First-principles data

Task: estimate the MS2 result for a 2D sheet of InSbTe3 (strained +1.6% along both in-plane axes).
Answer: total energy per atom referenced to zero strain 3.175 meV/atom and average in-plane stress σ2D (+ tensile, − compressive) 1.173 N/m

Task: estimate the LDA result for rock salt barium oxide (at 4 GPa).
Answer: electron band mass 0.45 m_0
Measurements on BaO (phase not stated) at ambient pressure find an electron mass of 0.86 m_e (500 to 700 K, polaron, Hall mobility).

Task: estimate the rev-vdW-DF2 result for NbPBr (P-6m2) (-1.5% biaxial strain in the (0001) plane).
Answer: density of electronic states g(E) within roughly 0.2 eV on either side of the Fermi level 0.397 states/eV per atom

Q: What does PBEsol give for a 2D sheet of Sn2Ge2S4TeSe3 (strained -1.6% along both in-plane axes)?
A: The total energy per atom referenced to zero strain is 6.431 meV/atom and the average in-plane stress σ2D (+ tensile, − compressive) is -1.653 N/m.

Task: estimate the PBEsol result for orthorhombic K2AgVTe4 (Fddd).
Answer: formation energy from the elements -0.5 eV/atom

Task: estimate the rev-vdW-DF2 result for rhombohedral LuGa2AlS6 (R3) (biaxially strained by +3% in the (0001) plane).
Answer: harmonic average of the effective mass of holes over crystal directions 0.670 m_0

Q: What does SCAN give for rutile niobium dioxide (at 4 GPa)?
A: The density of electronic states g(E) within roughly 0.2 eV on either side of the Fermi level is 0.434 states/eV per atom.

Q: What does PBEsol give for AuAlSe2 (P3m1)?
A: The formation energy from the elements is -0.3 eV/atom.

Task: estimate the r²SCAN result for rhombohedral MgGa2O4 (magnesium gallate) (R3m).
Answer: calculated band gap 3.2 eV

Task: estimate the LDA result for rhombohedral PdAu (R-3m).
Answer: average volume per atom 15 Å³ per atom

Task: estimate the PBE+U result for orthorhombic BiBO3 (bismuth orthoborate) (Pnma) (at 3 GPa).
Answer: average volume per atom 12 Å³ per atom
In experiments on BiBO3 (P21/c) at ambient pressure, the volume is 13.07 Å³/atom (diffraction).

Q: What does PBE give for tetragonal Al3AsSb2 (P-4m2) (+2.25% axial strain along [001] at fixed cross-section)?
A: The electron band mass is 0.09 m_0.

Q: What does WC give for α-quartz silica?
A: The formation energy from the elements is -2.8 eV/atom.
In the lab, SiO2 (P3221) shows a formation enthalpy of -914.4 kJ/mol, or -3.159 eV/atom (quartz, 298 K).

Q: What does SevenNet-l3i5 (machine-learned potential) give for tetragonal MnPdPt3Ni3 (P4mm)?
A: The Hill-averaged shear modulus GH is 25.00 GPa, the E_VRH is 70.71 GPa, the C11 is 229.6 GPa, the C12 is 129.0 GPa, the C13 is 113.3 GPa and the C33 is 134.1 GPa.

Q: What does LDA give for a 2D sheet of SnS2 (tin disulfide)?
A: The average in-plane Young's modulus Y2D is 73.62 N/m.

Task: estimate the PBE result for cubic Li2AuGe (F-43m) (at 4.5 GPa).
Answer: average volume per atom 14 Å³ per atom
Experimentally, Li2AuGe (F-43m) at ambient pressure has a volume of 14.68 Å³/atom (diffraction).

Q: What does PBEsol give for PbFCl-type yttrium oxychloride (biaxially strained by -1.5% in the (001) plane)?
A: The calculated minimum vertical band gap is 4.752 eV.

Task: estimate the revPBE result for rhombohedral Na2TaNbO6 (R3) (remark: doubtful: it includes the strain energy of another functional's geometry).
Answer: formation energy from the elements -2.6 eV/atom

Task: estimate the r²SCAN result for monoclinic NaCrV2O7 (P2/c).
Answer: maximum spin magnetic moment on a single atom 2.830 μ_B

Task: estimate the LDA result for orthorhombic FeCoB2 (Pmn2_1) (remark: doubtful: it includes the strain energy of another functional's geometry).
Answer: formation energy from the elements -0.5 eV/atom

Task: estimate the PET-OMat-S (machine-learned potential) result for monoclinic CaScBiTe2Se2 (P2/m).
Answer: formation energy from the elements -1.1 eV/atom

Task: estimate the SevenNet-l3i5 (machine-learned potential) result for monoclinic Hf2Ta3WC6 (C2).
Answer: B0 284 GPa

Task: estimate the rSCAN result for 3R-NbS2 (R3m).
Answer: density of electronic states g(E) within roughly 0.2 eV on either side of the Fermi level 0.851 states/eV per atom and average band velocity magnitude at EF 2.430 10⁵ m/s

Q: What does PBE give for InGa3N4 (P3m1) (-2.4% uniaxial strain along [0001], other dimensions held)?
A: The harmonic average of the effective mass of holes over crystal directions is 0.514 m_0, the total energy per atom referenced to zero strain is 7.799 meV/atom and the applied uniaxial stress (σ > 0 for tension) is -8.013 GPa.